First-principles data

According to PBE, Cd7SSe2Te4 (Cm) ((001)-plane biaxial strain: -0.8%) has a mean atomic volume of 32.5 Å³/atom.
According to r2SCAN, B1 zirconium carbide ((110)-plane biaxial strain: +0.8%) has a mean atomic volume of 13.2 Å³/atom. In experiments on unstrained ZrC (Fm-3m), the volume is 12.98 Å³/atom (298 K, diffraction).
At the PBEsol level, TiHfSr2O6 (P4mm) shows a mean atomic volume of 12.9 Å³/atom.
According to PBEsol, SnSi3C2Ge2 (P3m1) has a mean atomic volume of 15.6 Å³/atom.
According to PBEsol, NaSbO2 (sodium antimonite) (P4mm) ((110)-plane biaxial strain: -2%) (remark: doubtful) has a mean atomic volume of 14.4 Å³/atom.
At the MACE-MPA-0 (machine-learned potential) level, In2Cd3GeO8 (Cm) (under uniaxial strain of -3% in the [100] direction) shows a mean atomic volume of 14.1 Å³/atom.
According to MACE-MPA-0 (machine-learned potential), hexagonal NiMg2 ((11-20)-plane biaxial strain: +1%) has a mean atomic volume of 17.5 Å³/atom. Experiment gives unstrained NiMg2 (P6222) a volume of 17.17 Å³/atom (diffraction).
According to PET-OMat-S (machine-learned potential), AlGa2InSb4 (Cm) (under 3 GPa) has a mean atomic volume of 29.8 Å³/atom.
At the WC level, BaSrTi2O6 (BST50) (P4/mmm) shows a mean atomic volume of 12.2 Å³/atom.
At the PET-MAD-S 1.6+D3(BJ) (machine-learned potential) level, rock-salt CaTe (Fm-3m) shows a mean atomic volume of 31.9 Å³/atom. Experimentally, CaTe (Fm-3m) has a volume of 31.93 Å³/atom (diffraction).
At the PET-OMAD-S (machine-learned potential) level, ordered W0.75Mo0.25O3 (Pmm2) (under uniaxial strain of +2.4% in the [010] direction) shows a mean atomic volume of 14.0 Å³/atom.
According to PBE, zinc-blende Si0.5Ge0.5 has a mean atomic volume of 21.9 Å³/atom.
At the PBEsol level, SnSi3Ge4 (P3m1) (+1% biaxial strain in the (11-20) plane) shows a mean atomic volume of 23.3 Å³/atom.
At the rev-vdW-DF2 level, SnGe2C (P3m1) shows a mean atomic volume of 19.4 Å³/atom.
At the SevenNet-0 (machine-learned potential) level, ordered Ge0.75Si0.25 (R3m) shows a mean atomic volume of 22.6 Å³/atom.
At the PBE level, Au10CdSn (C2) (+1.5% biaxial strain in the (001) plane) shows a mean atomic volume of 19.0 Å³/atom.